When Zn2RhSc [Fm-3m, no. 225] is calculated with DFT (r2SCAN), the heat of formation is -0.53 eV atom⁻¹.

We ran DFT (PBE) on ZrTaRu2Sb2 [I-42d] and found that its heat of formation is -0.46 eV atom⁻¹.

When Lu2NaHF6 [C2/m, no. 12] is calculated with DFT (r2SCAN), the heat of formation is -3.59 eV atom⁻¹.

We ran DFT (r2SCAN) on Al2Au2Eu [I4/mmm, no. 139] and found that its heat of formation is -0.65 eV atom⁻¹.

When β-MoO3 [P21/c, no. 14] (spin-paired calculation) is calculated with r²SCAN+U, the heat of formation is -1.90 eV atom⁻¹. Experimentally, MoO3 (Pnma) has a formation enthalpy of -745.3 kJ/mol (298 K, Kubaschewski thermochemical tables).

When Ir2Co21B6 [Fm-3m, no. 225] is calculated with DFT (r2SCAN), the heat of formation is -0.09 eV atom⁻¹.

We ran r²SCAN+U on Cr2O3 [R32] and found that its heat of formation is -2.30 eV atom⁻¹. Experimentally, Cr2O3 (eskolaite, R-3c) has a formation enthalpy of -1130 kJ/mol (298 K).

We ran HSEsol on wurtzite AlAs and found that its heat of formation is -0.60 eV atom⁻¹. Measurements on AlAs (F-43m) find a formation enthalpy of -27.8 kcal/mol, or -0.603 eV/atom (298 K).

We ran r²SCAN+rVV10 on B3 BeSe and found that its heat of formation is -0.94 eV atom⁻¹.

We ran DFT (r2SCAN) on Na2AlBO4 [I-4] and found that its heat of formation is -2.58 eV atom⁻¹.

When Fe4Ac3LaO12 [R-3c, no. 167] is calculated with r²SCAN+U, the heat of formation is -2.84 eV atom⁻¹.

We ran DFT (r2SCAN) on hexagonal CdLiBO3 and found that its heat of formation is -2.15 eV atom⁻¹.

When ZnCs2SiO4 [I-4, no. 82] is calculated with r²SCANh, the heat of formation is -2.30 eV atom⁻¹.

We ran r²SCAN+rVV10 on Ni3Mn2TiSb3 [Imm2, no. 44] and found that its heat of formation is -0.48 eV atom⁻¹.

When K2S2O7 [P1, no. 1] is calculated with DFT (PBE), the heat of formation is -1.65 eV atom⁻¹. Experimentally, K2S2O7 (C2/c) has a formation enthalpy of -1986.6 kJ/mol (298 K).

We ran r²SCAN+U on K2MnO3 [Cmcm] and found that its heat of formation is -1.84 eV atom⁻¹.

When KCo2O3 [Cm] is calculated with r²SCAN+U+rVV10, the heat of formation is -1.30 eV atom⁻¹.

We ran r²SCAN+U on Pd2MnF7 [P21, no. 4] and found that its heat of formation is -1.94 eV atom⁻¹.

We ran DFT (r2SCAN) on BeCuLiGe [F-43m, no. 216] and found that its heat of formation is 0.00 eV atom⁻¹.

We ran DFT (PBE) on SnIr2Hf2 [P3m1, no. 156] and found that its heat of formation is -0.76 eV atom⁻¹.

We ran hybrid DFT (HSE06) on CuNa2P [P63/mmc, no. 194] and found that its heat of formation is -0.33 eV atom⁻¹.

When FeLiSi2O6 [C2/c, no. 15] is calculated with r²SCAN+U, the heat of formation is -2.68 eV atom⁻¹.

When LaCsF4 [P4/mmm, no. 123] is calculated with r²SCAN+rVV10, the heat of formation is -4.00 eV atom⁻¹.

We ran DFT (r2SCAN) on TcMnBa2O6 [Fm-3m, no. 225] and found that its heat of formation is -2.45 eV atom⁻¹.

We ran r²SCAN+rVV10 on Ni2NaAs2 [I4/mmm, no. 139] and found that its heat of formation is -0.39 eV atom⁻¹.

We ran r²SCAN+rVV10 on Lu2BaS4 [Amm2, no. 38] and found that its heat of formation is -2.35 eV atom⁻¹.

We ran DFT (r2SCAN) on RuRhZnSb [P4/nmm] and found that its heat of formation is -0.28 eV atom⁻¹.

We ran DFT (r2SCAN) on Ba2PtH6 [I4/mmm] and found that its heat of formation is -0.59 eV atom⁻¹.

We ran DFT (PBE) on NaVN2 [I-42d] and found that its heat of formation is -0.72 eV atom⁻¹.

We ran hybrid DFT (HSE06) on Sr2OTe [P4/nmm] and found that its heat of formation is -2.36 eV atom⁻¹.

When TaTlB2O6 [Pna21, no. 33] is calculated with DFT (r2SCAN), the heat of formation is -2.56 eV atom⁻¹.

When NaInS2 [R-3m] is calculated with DFT (r2SCAN), the heat of formation is -1.11 eV atom⁻¹.